Computed values

At the PBEsol level, Sc5Se2Te6 (C2/m, No. 12) shows a heat of formation of -1.2 eV per atom.
At the r2SCAN level, the (0001) surface plane of CrIr3 (P63/mmc, No. 194) shows a H2O adsorption energy ΔE_ads in the molecular state from r2SCAN of -0.71 eV.
According to r²SCAN+U, F4MnNi (P21/c, No. 14) has a magnetic moment of 0.5 μ_B/atom.
According to HSE06, As2TeSe2 (C2/m) has a calculated band gap of 1.0 eV. Experimentally, As2TeSe2 (amorphous) has an optical gap of 1.0 eV (298 K, glass; edge at 15% transmission, 0.178 cm thick (absorption about 8 cm-1), optical transmission).
According to BEEF-vdW, CrMnSi2 (P21, No. 4) has a magnetic moment of 0.6 μ_B/atom.
According to r2SCAN, B2Rh2Ta (P31, No. 144) has a magnetic moment of 0.0 μ_B/atom.
At the r2SCAN level, AgAuO4Sc2 (R-3m, No. 166) shows a magnetic moment of 0.0 μ_B/atom.
According to DD-r²SCANH with spin-orbit coupling, Hf4Zr16O37S (P1) has a calculated band gap of 2.1 eV.
At the r2SCAN level, B3HgLiO12Si3 (P-1, No. 2) shows a heat of formation of -2.5 eV per atom.
According to r2SCAN, Ni3Pt7 (C2/m) has a maximum local magnetic moment of 1.06 Bohr magnetons, a magnetisation μ_0M of 0.40 T, an absolute value of the spin polarization at E_F of 30 % and a min(E_non-FM) − E_FM of 27 meV per magnetic atom.
At the r²SCAN+rVV10 level, ZnNiP2S6 (P2/m) shows a heat of formation of -0.5 eV per atom.
At the r²SCAN+rVV10 level, Ba3Bi4I12Sr9 (Pm-3n, No. 223) shows a volume per atom of 44 Å^3/atom.
According to r2SCAN, CuKLa2Mo4O16 (P1, No. 1) has a volume per atom of 14 Å^3/atom.
At the r²SCAN+rVV10 level, Ga10S8Se12Zn5 (I-42m, No. 121) shows a heat of formation of -0.8 eV per atom.
According to r²SCAN+rVV10, the (11-20) surface plane of SeTeZn2 (R3m, No. 160) has a VBM depth below vacuum of 5.5 eV.
According to r2SCAN, HRhRu15Si16 (I4mm, No. 107) (spin polarization neglected) has a heat of formation of -0.6 eV per atom.
At the r2SCAN level, the (210) surface of RhPtSb (Pnma) shows a γ_surf of 1.1 J/m2.
According to HSE06, O5V2 (Pnma, No. 62) has a calculated smallest direct gap of 3.75 eV. Experimentally, O5V2 (Pmmn) has a smallest direct gap of 2.3 eV (powder, diffuse reflectance).
At the the study of adsorption in HSE06+D4 (starting from r²SCAN's structures) level, the (100) surface plane of AgBiSe2 (Fd-3m, No. 227) shows a HSE06-D4 E_ad of O of 2.06 eV, a HSE06-D4 E_ad of S of 0.53 eV and an oxygen adsorption energy minus sulfur adsorption energy using HSE06 with the D4 dispersion correction of 1.53 eV.
At the r2SCAN level, MoGa3Al (R-3m) shows a volume per atom of 20 Å^3/atom.
According to r²SCAN+rVV10, pyrite-type MgSe2 has a volume per atom of 22 Å^3/atom.
According to HSE06, with the vacuum from r²SCAN+rVV10, the (001) surface of KVO2(SO4)·3H2O (P21) has a HSE06 electron affinity of the most stable surface of 3.83 eV.
At the HSE06 level, CsLi6NaO20Si8 (Pm, No. 6) shows a calculated band gap of 6.0 eV.
At the r2SCAN level, HfScSi4 (Amm2, No. 38) shows a bulk modulus of 111 GPa.